DFT results

Q: What does PET-OMAD-S (machine-learned potential) give for AuPdAgLa (space group Pmmm) (remark: doubtful: it relaxed to a cell whose proportions differ from the given one's by over 8%)?
A: The cell volume per atom is 20.6 Å3/atom.

In the lab, unstrained InSb (F-43m) shows a volume of 33.85 Å³/atom (diffraction).
Task: estimate the PET-OMAD-S (machine-learned potential) result for wurtzite InSb (space group P63mc) (-4.5% biaxial strain in the (0001) plane).
Answer: cell volume per atom 32.5 Å3/atom

Q: What does LDA give for KBrCl2 (space group R-3m)?
A: The cell volume per atom is 25.3 Å3/atom.

Q: What does r²SCAN give for MoW2Ta3 (space group P4/mmm)?
A: The cell volume per atom is 16.7 Å3/atom.

Q: What does MS0 give for SrMgAu2Ga2 (space group P-3m1)?
A: The cell volume per atom is 21.3 Å3/atom.

Task: estimate the PBEsol result for CaNi4SiP2 (space group P4/mmm).
Answer: cell volume per atom 13.1 Å3/atom

Q: What does HISS+SOC give for HfNbCSb (space group P63mc)?
A: The cell volume per atom is 16.3 Å3/atom.

Task: estimate the SCAN result for L12 Ru3Nb (+1% uniaxial strain along [001]).
Answer: cell volume per atom 14.4 Å3/atom